At the r²SCAN level, the (110) surface of HfWO4 [I41md] (9.6 Å film) (remark: doubtful: the gap is so narrow that the bands may be crossed or inverted) shows a calculated E_g of 0.08 eV.

At the HSE06+D3(BJ) level, trigonal ordered Sn0.5Ge0.5S0.5Se1.5 [P3m1, no. 156] shows a calculated largest spacing between adjacent energy levels near the Fermi level of 0.656 eV and a calculated energy gap between occupied and unoccupied states of 0.656 eV.

At the HSE level, the (110) facet of tetragonal Li4UO5 [I4/m, no. 87] (slab thickness = 9.5 Å) shows a calculated E_g of 4.18 eV.

At the B3LYP level, the point defect Ir_Ca (site 1 of 2) in monoclinic calcium orthovanadate [C2/m, no. 12] (1 of 12 replaced) (remark: doubtful: the cell's symmetry or starting geometry may have kept it from a lower structure) shows a calculated largest spacing between adjacent energy levels near the Fermi level of 2.797 eV and a calculated energy gap between occupied and unoccupied states of 2.797 eV. As measured, undoped Ca3V2O8 (R3c) has an optical gap of 3.55 eV (powder, UV-vis diffuse reflectance onset).

According to rev-vdW-DF2, the point defect Pt_In in CsCl-type PdIn (1 of 16 replaced) has a DOS within ~0.4 eV of E_F of 0.366 states/eV per atom.

According to HSE, the (11-20) facet of trigonal PtAgBi2 [P-3m1, no. 164] (slab thickness = 8.9 Å) has a calculated E_g of 0.00 eV.

According to HSE, the neutral point defect Vac_Hf (8-fold site) in hexagonal Hf5In3 [P63/mcm, no. 193] (supercell of 32 atoms, under indium-rich conditions) (remark: doubtful: it includes the strain energy of another functional's geometry) has a defect formation enthalpy ΔH_f of 1.70 eV.

According to SevenNet-0 (machine-learned potential), a neutral F vacancy (site 3 of 3) in Cs3CuF6 [P-1] (30-atom cell, from the pure elements) (remark: doubtful) has a defect formation enthalpy ΔH_f of 1.54 eV.

At the PET-OMat-S (machine-learned potential) level, the neutral point defect Vac_Ge in tetragonal ordered LaFeGe0.5Si0.5 [P4mm, no. 99] (24 atoms per supercell, pure elements as reference) shows a defect formation enthalpy ΔH_f of 3.39 eV.

At the GAM level, a (010) film of ScZrZn3 (about 13 Å thick (on the ordered crystal's own axes), with Mg for the outermost Sc) shows a DOS within ~0.2 eV of E_F of 0.660 states/eV per atom.

According to GGA-PBEsol, LaTi2Zn9 [R-3m] has a DOS within ~0.4 eV of E_F of 0.591 states/eV per atom, a spin polarization near the Fermi level of -10.87 %, a Hill shear modulus of 57.23 GPa, an E_VRH of 144.2 GPa, a single-crystal elastic constant C11 of 173.5 GPa and a single-crystal elastic constant C12 of 62.24 GPa.

According to r²SCAN+D3(BJ), a two-dimensional (2D) nanosheet of triclinic rhenium ditelluride [P-1, no. 2] (2-layer) has a calculated E_g of 0.86 eV.

According to LDA, tetragonal ScRu4Sn6 [I-42m, no. 121] (remark: doubtful: it includes the strain energy of another functional's geometry) has a formation energy per atom of -0.20 eV/atom.

At the PET-OMat-S (machine-learned potential) level, SrPtAl2Si [Fmm2] shows a V/N of 19.9 Å^3/atom.

According to HSE, the (110) facet of tetragonal Hf5TaFe4 [P4/mmm, no. 123] (slab thickness = 6.6 Å) has a DOS within ~0.2 eV of E_F of 0.471 states/eV per atom, a spin polarization near the Fermi level of 4.42 % and a highest spin moment of any atom of 2.577 μB.

According to HSEsol, the (10-10) facet of hexagonal Al3AsSb2 [P63mc, no. 186] (slab thickness = 7.3 Å) has a conduction band minimum below the vacuum level of 3.84 eV.